DFT results

MS-B86bl predicts that WO2 (Fm-3m) (-1% biaxial strain in the (001) plane) has a mean atomic volume of 10 A^3/atom. As measured, unstrained WO2 (P21/c) has a volume of 11.09 Å³/atom (diffraction).
PBEsol gives RbGaPH (P3m1) a bulk elastic modulus of 39 GPa.
r²SCAN gives NiAg4Al5 (P4/mmm) a calculated band gap of 0.0 eV.
PBEsol gives Ti3CoIr2Al6 (Cmmm) (at 15 GPa) (remark: without LO-TO splitting) a highest optical phonon frequency at Γ of 418 cm^-1.
PBEsol gives LaOs2B2 (Fddd) an electron-phonon coupling strength λ of 0.328 and an average distance an electron travels between collisions at room temperature of 6.427 nm.
HSE06 gives Nb3Pd (Cmmm) (remark: doubtful: it includes the strain energy of another functional's geometry) a heat of formation of -0.2 eV per atom.
r²SCAN gives LaSc2Ga2 (I4/mmm) a lowest zone-center optical phonon frequency (negative if imaginary) of 108.6 cm^-1.
r²SCAN gives Mg3Cd2HgS6 (P3m1) a directionally averaged hole effective mass (harmonic mean) of 0.510 m_e.
r²SCAN-L predicts that rutile SnO2 (P4_2/mnm) has a mean atomic volume of 12 A^3/atom. As measured, it has a volume of 11.91 Å³/atom (diffraction).
AM05 predicts that MgAs2P2 (P2_1/c) has a Voigt–Reuss–Hill shear modulus of 30.61 GPa, a Young's modulus E in the Hill approximation of 76.59 GPa, a max. Γ phonon freq. (computed cell) of 417.1 cm^-1, a Poisson's ratio νH in the Hill approximation of 0.251, a polycrystalline longitudinal sound velocity of 5.012 km/s and a vt (polycrystal) of 2.890 km/s.
PET-MAD-S 1.6 (machine-learned potential) predicts that MgGeN2 (R3m) (+0.5% uniaxial strain along [0001]) has a lowest zone-center optical phonon frequency (negative if imaginary) of 170.7 cm^-1, a lattice thermal conductivity at room temperature, averaged over x, y and z of 52.48 W/(m·K), a phonon thermal conductivity κph in the plane normal to c at room temperature of 57.74 W/(m·K), a κL along the c axis at room temperature of 41.96 W/(m·K) and a Tr(κL)/3 at room temperature with zero isotopic mass variance of 59.55 W/(m·K).
r²SCAN+D3(BJ)-ATM gives Ti2GeC (R-3m) a Drude plasma energy ħω_p averaged over directions of 4.585 eV, an ab-plane unscreened plasma frequency of 4.919 eV, a bare c-axis plasma frequency ωp,c of 3.831 eV, a direction-averaged resistivity scaling figure of merit (ρ0λ) of 11.75 10⁻¹⁶ Ω m², a basal-plane ρλ of 10.57 10⁻¹⁶ Ω m² and a product of resistivity and electron mean free path along the c direction of 15.13 10⁻¹⁶ Ω m².